Na4Co7(PO4)6 (Cm): theory against experiment

### Volume
| source | value | notes |
|---|---|---|
| r²SCAN+U | 11.5 Å³/atom | calculated |
| expt. | 11.48 Å³/atom | 293 K, diffraction |